Simulation summary

[revTPSS] ordered Hf0.5Zr0.5O2, (010)-oriented film, about 7 Å thick ({100} on the underlying tetragonal axes), with Se for the outermost O: computed direct gap Eg,dir = 0.288 eV
[HSEsol] SnSi3 [R3m], (11-20) surface, 4.0 Å film, hydrogen-capped: computed direct gap Eg,dir = 2.702 eV
[HSE06@PBE] alpha-cristobalite GeO2 [P41212]: computed direct gap Eg,dir = 5.355 eV; vs expt.: GeO2 (rutile, P42/mnm): band gap = 4.68 eV (10 K, optical absorption)
[HSE06] (100)-oriented In2CuAgS4 surface [I-4, no. 82], 8.4 Å film: computed direct gap Eg,dir = 1.621 eV
[LDA] Al2TeSe [R3m]: computed direct gap Eg,dir = 1.144 eV
[revPBE+D3] In2S3 [R-3m], sheet, 1 layer: computed direct gap Eg,dir = 1.337 eV; vs expt.: bulk In2S3 (β, I41/amd): smallest direct gap = 2.03 eV (300 K, optical)
[r2SCAN] (110)-oriented rock salt PbSe surface, 4.4 Å film: computed direct gap Eg,dir = 2.078 eV; vs expt.: bulk PbSe (rocksalt, Fm-3m): smallest direct gap = 0.29 eV (300 K)
[HSE06@PBE] (11-20)-oriented AlGa2PAs2 surface [P3m1, no. 156], 7.9 Å film: computed direct gap Eg,dir = 2.153 eV
[PBE] (11-20)-oriented Al2Ga3NP4 surface [R3m, no. 160], 3.7 Å film: computed direct gap Eg,dir = 2.342 eV
[r2SCAN+rVV10] ScSbSTe2 [R3m, no. 160]: computed direct gap Eg,dir = 0.506 eV
[LDA] (100)-oriented ordered Ge0.5Si0.5O2 surface [Pmn21, no. 31], 4.2 Å film: computed direct gap Eg,dir = 0.287 eV
[PBE+D4] BiAlS3 [P3m1]: computed direct gap Eg,dir = 1.618 eV
[HSE06] thortveitite-type In2Ge2O7 [C2/m, no. 12]: computed direct gap Eg,dir = 3.469 eV; vs expt.: band gap = 4.43 eV
[rVV10] (10-10)-oriented SiGe5C6 surface [P31m, no. 157], 9.5 Å film: computed direct gap Eg,dir = 0.716 eV
[HSE06@PBE] ordered Cd0.5Hg0.5Br2 [C2/m, no. 12], 2D sheet, 1 layer: computed direct gap Eg,dir = 3.313 eV
[PBE] (110)-oriented TiNaRbF6 surface [F-43m, no. 216], 9.0 Å film: computed direct gap Eg,dir = 4.252 eV